First-principles data

| Compound | Space group | Case | observed | Functional | Remark | Result |
|---|---|---|---|---|---|---|
| BaAgSbSe3 | P21/m | (010) surface, 8.5 Å film | - | HLE17 | - | ionization energy 5.63 eV |
| yttrium indium nitride Y$_{2}$InN | #166 | P-on-N substitution, on 1 of 7 sublattice sites | - | PBEsol | - | substitution energy 1.03 eV |
| AlBAs2 | P1 | S substituting for As (site 6 of 6), 1 in 24 | - | HSE06 | doubtful | theoretical widest gap near the Fermi level 0.688 eV |
| francium sodium iron chloride Fr$_{2}$NaFeCl$_{6}$ | #225 | (110) facet, 11.0 Å slab | - | r²SCAN | - | ionization energy 6.59 eV |
| potassium iridium fluoride KIrF$_{6}$ | #166 | (11-20) facet, 7.6 Å slab | - | SevenNet-0 (machine-learned potential) | - | surface energy 0.05 J/m² |
| niobium carbide Nb$_{2}$C | #164 | Sb-on-Nb substitution, on 1 of 18 sublattice sites | - | r2SCAN+SOC | doubtful: it includes the strain energy of another functional's geometry | substitution energy 3.08 eV |
| CoI2O6 | P21 | (100) surface, 10.8 Å film | - | LDA+U | - | ionization energy 5.83 eV |
| Sn | Cmcm | - | Sn (I41/amd): longitudinal speed of sound 3.43 km/s, transverse speed of sound 1.67 km/s (polycrystal, 295 K); Sn (bct, I41/amd): Vickers hardness 5 kgf/mm², or 0.049 GPa (annealed); Sn (beta (white tin), I41/amd): Poisson's ratio 0.33; Sn (β, I41/amd): shear modulus 18.4 GPa (293 K), Young's modulus 49.9 GPa (293 K) | GFN1-xTB (tight binding) | - | shear modulus (Hill average) 13.32 GPa; Young's modulus (Hill average) 36.61 GPa; Poisson's ratio (Hill average) 0.375; Vickers hardness (empirical estimate) 2.011 GPa; longitudinal speed of sound in a polycrystal 3.540 km/s; transverse speed of sound in a polycrystal 1.585 km/s |
| Ga$_{4}$Al$_{4}$AsSb$_{7}$ | #8 | Sn-on-Al substitution (site 4 of 4), on 1 of 12 sublattice sites | - | HSE06 | doubtful: it includes the strain energy of another functional's geometry | substitution energy 1.50 eV |
| YbAg2Si2 | I4/mmm | (100) surface, 8.3 Å film | - | HISS | - | theoretical band gap 0.00 eV |
| intermetallic TiAlCu$_{3}$ | #160 | - | - | GAM | doubtful: it includes the strain energy of another functional's geometry | formation energy -0.06 eV per atom |
| GaAl$_{3}$SbPAs$_{2}$ | #38 | - | - | LC-ωPBE | - | volume 22.9 Å³ per atom |